DFT results

Calculations on trigonal Lu₂CuAl₃ (P3m1) with DFT (r2SCAN) yield a volume of 19 Å³ per atom.
Calculations on orthorhombic Pt₂SeS (Fmmm) (-2.25% uniaxial strain along [100]) with hybrid DFT (HSE06) yield a volume of 20 Å³ per atom.
Calculations on rhombohedral MnPtBr₆ (R3̄) with PET-OMat-S (machine-learned potential) yield a volume of 27 Å³ per atom.
With PET-MAD-S 1.6 (machine-learned potential), we obtain for ZnHfN2 (P3m1) (+4.5% uniaxial strain along [0001]) a volume of 12 Å³ per atom.
With PET-OMAD-S (machine-learned potential), we obtain for hexagonal Rh₂Ge (P6̄2m) a volume of 14 Å³ per atom. Measurements on Rh2Ge (Pnma) find a volume of 13.73 Å³/atom (diffraction).
Calculations on trigonal HgCdSTe (P3m1) with SevenNet-l3i5 (machine-learned potential) yield a volume of 31 Å³ per atom.
With DFT-PBEsol, we obtain for LiNbO2 (P63/mmc) (-2% biaxial strain in the (10-10) plane) a volume of 9 Å³ per atom. Measurements on unstrained LiNbO2 (P63/mmc) find a volume of 9.66 Å³/atom (diffraction).
With DFT-PBEsol, we obtain for hexagonal Hf₂CSe (P6₃/mmc) a volume of 15 Å³ per atom.
Calculations on tetragonal V₈Pd (I4/mmm) (at 3 GPa) with MEAM (force field) yield a volume of 14 Å³ per atom.
With PET-OMAD-S (machine-learned potential), we obtain for orthorhombic RuAl₃ (Pmmn) a volume of 15 Å³ per atom.
Calculations on half-Heusler NbRuSb (F4̄3m) with DFT (r2SCAN) yield a volume of 20 Å³ per atom.
Calculations on monoclinic SnSiC₂ (Cm) with HISS yield a volume of 13 Å³ per atom.
With DFT (r2SCAN), we obtain for CsK2I3 (P-3m1) a volume of 49 Å³ per atom.
With MS2, we obtain for tetragonal YAuCuSi₂ (I4̄m2) a volume of 17 Å³ per atom.
Calculations on tetragonal Hf₃Nb₅Ru₄ (I4/mmm) with r2SCAN+D3(BJ)-ATM+SOC yield a volume of 17 Å³ per atom.
Calculations on tetragonal LaBi₂O₄Br (P4/mmm) with DFT (LDA) yield a volume of 18 Å³ per atom.